DFT results

PET-OMat-S (machine-learned potential) run on WV4 [P-1] finished: volume = 14.0 Å³/atom
MACE-MPA-0 (machine-learned potential) run on MnCo3Ga2 [P2/m] finished: volume = 12.0 Å³/atom
SOGGA run on Hf3TaO [Pm-3m] finished: volume = 16.9 Å³/atom
PBEsol run on Ca3Ga2O6 [I4/mmm], at 6 GPa finished: volume = 11.7 Å³/atom
r2SCAN run on BiPO4 [Cmcm] finished: volume = 13.4 Å³/atom; vs experiment: BiPO4 (P21/m): volume = 13.44 Å³/atom (diffraction)
PET-MAD-S 1.6 (machine-learned potential) run on Zr2AlSb3 [P-4m2] finished: volume = 22.8 Å³/atom
LDA run on Mg3BN3 [P4/mmm], -2% biaxial strain in the (001) plane finished: volume = 10.2 Å³/atom; vs experiment: unstrained Mg3BN3 (P63/mmc): volume = 12.46 Å³/atom (diffraction)
optB86b-vdW run on NaInO2 [R3m] finished: volume = 12.9 Å³/atom
r2SCAN+D3(BJ) run on ordered Ba0.5Ca0.5 [Cmmm] finished: volume = 51.5 Å³/atom
MACE-MPA-0 (machine-learned potential) run on orthorhombic PtSi, -2% axial strain in the [001] direction finished: volume = 15.1 Å³/atom; vs experiment: unstrained PtSi (Pnma): volume = 14.79 Å³/atom (diffraction)
SOGGA11 run on BaSnF6 [R-3] (remark: doubtful) finished: volume = 19.6 Å³/atom
HISS+SOC run on Sn3Si5GeC3 [Cm], (001)-plane biaxial strain: +3% finished: volume = 18.7 Å³/atom
PBEsol run on BeAg2HfTe3Se [P1] finished: volume = 27.5 Å³/atom
HSE06 run on CdZn3SeTe3 [Amm2] finished: volume = 28.9 Å³/atom
PET-OMAD-S (machine-learned potential) run on ordered Sc0.5In0.5N [Pmmn], -2% axial strain in the [001] direction finished: volume = 11.7 Å³/atom
HSE06 run on MgHg3Te4 [P-43m] finished: volume = 35.0 Å³/atom
PBEsol run on ordered Ga0.2Al0.8Sb [I-4m2] finished: volume = 29.1 Å³/atom
GFN1-xTB (tight binding) run on Ga2AlP2As [P3m1], (0001)-plane biaxial strain: +1.2% finished: volume = 22.7 Å³/atom
PBEsol run on SiS2 [Pnnm] finished: volume = 16.6 Å³/atom; vs experiment: SiS2 (I-42d): volume = 21.34 Å³/atom (diffraction)
MACE-MPA-0 (machine-learned potential) run on Cu2GeS2Te [Cm] finished: volume = 21.5 Å³/atom
SevenNet-0 (machine-learned potential) run on TlInCl3 [R3], (0001)-plane biaxial strain: -0.75% finished: volume = 33.4 Å³/atom
LDA run on Zn2Sn2P3As [C2] finished: volume = 22.3 Å³/atom
r2SCAN-L run on Mg3Sc2Ru [P4/mmm] finished: volume = 20.6 Å³/atom
PBEsol run on ordered Sc0.5Ga0.5N [Pmc21] finished: volume = 12.7 Å³/atom